First-principles data

When Ti$_{3}$Sn$_{2}$Sb$_{2}$ (space group C2/m, monoclinic) is calculated with PBE+SOC, the calculated band gap is 0.0 eV.
When ordered In$_{0.625}$Al$_{0.375}$As$_{0.125}$P$_{0.125}$Sb$_{0.75}$ (space group Pm, monoclinic) is calculated with RPBE (remark: doubtful: so small a gap may close between the k-points), the calculated band gap is 0.1 eV.
We ran PBE+D3(BJ) on PdTa$_{2}$S$_{5}$Se (space group Cm, monoclinic) and found that its calculated band gap is 0.0 eV.
We ran LAK on the (110) surface of half-Heusler titanium cobalt antimonide (space group F$\bar{4}$3m, cubic) (slab thickness = 12.5 Å) and found that its calculated band gap is 0.4 eV.
We ran HSE06@PBE on the (001) surface of SnF$_{2}$ (tin difluoride) (space group P4$_{1}$2$_{1}$2, tetragonal) (slab thickness = 10.6 Å) and found that its calculated band gap is 4.4 eV.
We ran PBEsol on Si (space group Cmcm) and found that its calculated band gap is 0.3 eV. Experiment gives Si (phase not stated) a band gap of 1.12 eV (near room temperature).
We ran HSE06 on Ga$_{4}$Al$_{2}$SbP$_{2}$N$_{3}$ (space group Pm, monoclinic) and found that its calculated band gap is 0.0 eV.
When ordered Zr$_{0.5}$Ti$_{0.5}$O$_{2}$ (space group I$\bar{4}$m2, tetragonal) is calculated with PBE, the calculated band gap is 2.2 eV. Measurements on Zr0.5Ti0.5O2 (alloy, Pbcn) find a band gap of 3.65 eV (diffuse reflectance at room temperature).
When Janus SnSSe is calculated with HSE06, the calculated band gap is 1.4 eV. Experimentally, SnSSe (alloy, P-3m1) has a band gap of 1.59 eV (nanostructure, diffuse reflectance).
We ran r2SCAN on Nb$_{2}$VCN$_{2}$ (space group Amm2, orthorhombic) and found that its calculated band gap is 0.0 eV.
When the (11$\bar{2}$0) surface of ordered Ga$_{0.5}$Al$_{1.5}$O$_{3}$ (space group R$\bar{3}$, rhombohedral) (slab thickness = 7.3 Å) is calculated with HSE06, the calculated band gap is 5.0 eV. Measurements on Ga0.5Al1.5O3 (alloy, R-3c) find a band gap of 7.88 eV (film, XPS energy-loss onset).
We ran vdW-DF-cx on the (11$\bar{2}$0) surface of wurtzite aluminium nitride (space group P6$_{3}$mc, hexagonal) (slab thickness = 6.3 Å) and found that its calculated band gap is 2.8 eV. Experimentally, bulk AlN (2H, P63mc) has a band gap of 6.2 eV (direct).
When rhombohedral diindium trioxide is calculated with PBE0@PBE, the calculated band gap is 3.2 eV. As measured, it has a band gap of 3.0 eV (corundum type, approximate).
We ran HSE06@PBE on an isolated sheet of ordered W$_{0.5}$Mo$_{0.5}$S$_{0.5}$Se$_{1.5}$ (space group Cm, monoclinic) (number of layers: 2) and found that its calculated band gap is 1.8 eV.
When the (11-20) surface of wurtzite MgSe (space group P63mc) (4.2 Å film) is calculated with HSE06@PBE, the calculated band gap is 4.0 eV. In the lab, bulk MgSe (zincblende, F-43m) shows a band gap of 4.0 eV.
We ran PBEsol on the (11$\bar{2}$0) surface of ordered Cd$_{0.2}$Zn$_{0.8}$S$_{0.8}$Se$_{0.2}$ (space group R3m, rhombohedral) (slab thickness = 7.9 Å) and found that its calculated band gap is 2.2 eV.
We ran HSE06 on antiferrodistortive strontium titanium trioxide and found that its calculated band gap is 3.5 eV. Measurements on it find a band gap of 3.26 eV (perovskite, single crystal, 3 K, optical absorption).
When HfSn$_{3}$S$_{8}$ (space group P$\bar{3}$m1, trigonal) is calculated with rVV10, the calculated band gap is 0.4 eV.
We ran HSE06@PBE on the (010) surface of Ta$_{2}$O$_{5}$ (ditantalum pentoxide) (space group Cmmm, orthorhombic) (slab thickness = 19.5 Å) and found that its calculated band gap is 2.8 eV. Experiment gives bulk Ta2O5 (phase not stated) a band gap of 3.9 eV.
When Sc$_{3}$Al$_{2}$InN$_{6}$ (space group Cm, monoclinic) is calculated with optB86b-vdW, the calculated band gap is 1.3 eV.
When the (10$\bar{1}$0) surface of hexagonal YPdAl (space group P$\bar{6}$2m, hexagonal) (slab thickness = 12.4 Å) is calculated with PBE, the calculated band gap is 0.0 eV.
When SnSi$_{2}$ (space group I4/mmm, tetragonal) is calculated with SCAN, the calculated band gap is 0.0 eV.
When a (110) slab of Co (cobalt metal) (approximately 9 Å thick, with Cu on the outermost Co sites) is calculated with PBEsol, the calculated band gap is 0.0 eV.
We ran HSE06 on ordered H$_{2}$Mg$_{0.5}$Cd$_{0.5}$O$_{2}$ (space group C2/m, monoclinic) and found that its calculated band gap is 4.2 eV.